r²SCAN+D3(BJ) predicts that Cl₃La₂Y (C2/m, no. 12) has a theoretical band gap of 0.00 eV.
HSE06 gives stishovite (SiO2) (P42/mnm) (-3% uniaxial strain along [100]) a theoretical band gap of 7.87 eV. In the lab, unstrained SiO2 (P42/mnm) shows an optical gap of 8.75 eV (single crystal, 290 K, optical absorption threshold).
HSE06 gives BiO₃Sc (C2/m, no. 12) a theoretical band gap of 3.30 eV.
HSE06 predicts that C₅V₄W (P6̄m2, no. 187) (lattice fixed to that of WMo₄C₅) has a theoretical band gap of 0.00 eV.
HSE06 gives AgAu₂Zn (P4/mmm, no. 123) (at p = 12 GPa) a theoretical band gap of 0.00 eV.
HSE06 gives ordered In₀.₅Al₀.₅P₀.₂₅As₀.₇₅ (P4̄m2, no. 115) (+2% biaxial (110) strain at constant perpendicular cell length) a theoretical band gap of 1.34 eV.
r2SCAN gives BiCuOSe (P4/nmm, no. 129) (+0.75% biaxial strain parallel to (001)) a theoretical band gap of 0.47 eV. In the lab, unstrained BiCuOSe (ZrSiCuAs type, P4/nmm) shows a band gap of 0.8 eV (indirect).
HSE06 gives ordered Ge₀.₅Sn₀.₅ (P6̄m2, no. 187) (lattice fixed to that of SiSn) a theoretical band gap of 0.21 eV.